Computed values

[r2SCAN] TiNbCrMnNi [Pm]: volume = 13.8 Å³ per atom
[r2SCAN+rVV10] BiCu₄O₃ (bismuth copper oxide) [P1̄]: volume = 13.0 Å³ per atom
[r2SCAN] Na₂HgZnBr₄ (sodium mercury zinc bromide) [I4̄2m]: volume = 33.4 Å³ per atom
[r2SCAN+rVV10] Bi2ZnZrO6 [Cc]: volume = 14.9 Å³ per atom
[r2SCAN] NiMnTi₂N₄ (nickel manganese titanium nitride) [P4/mmm]: volume = 9.2 Å³ per atom
[r2SCAN+rVV10] YTaF₈ (yttrium tantalum fluoride) [P2₁/c]: volume = 12.7 Å³ per atom
[r2SCAN] B29P [P1], no spin: volume = 7.7 Å³ per atom
[r2SCAN+rVV10] CuPtS₂ (copper platinum sulfide) [P6₂22]: volume = 16.5 Å³ per atom
[HSE06] FeSc₃O₆ (iron scandium oxide) [Ia3̄]: volume = 11.5 Å³ per atom
[r2SCAN+rVV10] Ge₂TaSe₄ [P1]: volume = 22.8 Å³ per atom
[r2SCAN+U] ZnFeO(PO4) [C2/c]: volume = 11.1 Å³ per atom
[r2SCAN+U] Mg4NiMn3O8 [C222]: volume = 9.9 Å³ per atom
[r2SCAN] BaY₂TiO₆ (barium yttrium titanium oxide) [R3]: volume = 13.8 Å³ per atom
[r2SCAN] Li₂AgO₂ (lithium silver oxide) [Immm]: volume = 11.1 Å³ per atom
[r2SCAN] Sr₂TiSiO₆ [P1̄]: volume = 14.4 Å³ per atom
[r2SCAN] MgSn(BO3)2 [R-3]: volume = 9.6 Å³ per atom [expt.: volume 9.55 Å³/atom (diffraction)]
[r2SCAN] YIn₃O₆ (yttrium indium oxide) [R3̄]: volume = 13.2 Å³ per atom
[r2SCAN+rVV10] SrCdGe (strontium cadmium germanide) [Pnma]: volume = 25.2 Å³ per atom
[r2SCAN+rVV10] Na2VCoH6 [Fm-3m]: volume = 8.7 Å³ per atom
[r2SCAN+U+rVV10] Ga2SnVO4 [P-1]: volume = 12.8 Å³ per atom
[r2SCAN+rVV10] Cu2MgSiTe4 [Pnma]: volume = 27.4 Å³ per atom
[r2SCAN] V5Mn2Zn3 [P4/mmm]: volume = 13.8 Å³ per atom
[r2SCAN] Cu₂GaGe (copper gallium germanide) [Cmcm]: volume = 15.6 Å³ per atom
[r2SCAN+rVV10] In₂GeTe₄ [P2₁]: volume = 32.6 Å³ per atom
[r2SCAN] Ir₅O₈ (iridium oxide) [P1̄], treated as non-magnetic: volume = 11.0 Å³ per atom
[r2SCAN+rVV10] Ga₂MoSe₆ (gallium molybdenum selenide) [P6₃/mmc]: volume = 23.3 Å³ per atom
[r2SCAN] Nb₃C (niobium carbide) [I4/mmm]: volume = 15.3 Å³ per atom
[r2SCAN+rVV10] Rh₂Si₂Se [P6₃/mmc]: volume = 16.0 Å³ per atom
[r2SCAN+rVV10] SnNb₂Se₄ (tin niobium selenide) [R3̄m], treated as non-magnetic: volume = 22.7 Å³ per atom
[r2SCAN+rVV10] CrHfNSe₂ [P2₁/m]: volume = 17.3 Å³ per atom
[r2SCAN+rVV10] CoGeNS₂ [P3̄]: volume = 13.5 Å³ per atom
[r2SCAN+rVV10] Y₂Co₂Se₅ (yttrium cobalt selenide) [Imm2]: volume = 24.2 Å³ per atom